First-principles data

formula  space group  case  lab value  method  remark  result
Cu₂PtHf₃  P4/mmm  -  -  r2SCAN+SOC  -  energy of formation -0.42 eV per atom
HgNaSbO₄  I4̄  -  -  r²SCAN  -  lowest optical phonon at the zone centre (negative if imaginary) -46.03 cm⁻¹; mean electronic relative permittivity 3.462; long-wavelength refractive index (mean over directions) 1.861
Zn₃CuTe₄  P4̄3m  -1% (110) biaxial strain  -  r²SCAN  -  theoretical band gap 0.00 eV
MgCa₄La  P4/mmm  -  -  GGA-PBEsol  doubtful  density of states within about 0.2 eV of the Fermi level 1.479 states/eV per atom
ZnPtSi₄N₄  P4₂/mcm  -  -  r²SCAN  -  volume 29.0 Å³ per atom
AlAg₂La  Fm3̄m  -  -  WC  -  volume 21.4 Å³ per atom
Pb₃S₂Se  C2/c  -  -  r2SCAN+rVV10  doubtful  mean electron mass 0.16 electron masses
CuAg₂Pt  Cmmm  using the PtPd₂Cu cell parameters  -  MS-PBEl  -  density of states within about 0.2 eV of the Fermi level 0.343 states/eV per atom; mean Fermi velocity 7.747 10⁵ m/s
CaN₂Cl₂  C2/m  -  -  HSE06+D3  -  lowest optical phonon at the zone centre (negative if imaginary) 30.31 cm⁻¹
SnCoAu₂S₄  I4̄2m  -  -  PET-OMat-S (machine-learned potential)  -  lowest optical phonon at the zone centre (negative if imaginary) -25.69 cm⁻¹
Mo₂BaK₂O₈  R3̄m  -  -  r²SCAN  -  lowest optical phonon at the zone centre (negative if imaginary) -28.32 cm⁻¹; mean electronic relative permittivity 2.940; long-wavelength refractive index (mean over directions) 1.715; birefringence (extraordinary less ordinary index) -0.053
BeRb₄As₂  R3̄m  -  -  r2SCAN+D3(BJ)  -  theoretical smallest direct gap 1.239 eV
Sr2Zn4InGaGe2  Amm2  -  -  HSE  -  energy of formation -0.38 eV per atom
CrBaF₆  R3̄m  under 12 GPa  CrBaF6 (R-3m) at ambient pressure: volume = 13.83 Å³/atom (diffraction)  r2SCAN+rVV10  -  volume 12.0 Å³ per atom
NiAs-type titanium(II) sulfide  -  -  -  vdW-DF2  without LO-TO splitting  top optical phonon 304 cm⁻¹
TaZr4Zn3  P4/mmm  -  -  r2SCAN-L  -  density of states within about 0.2 eV of the Fermi level 0.832 states/eV per atom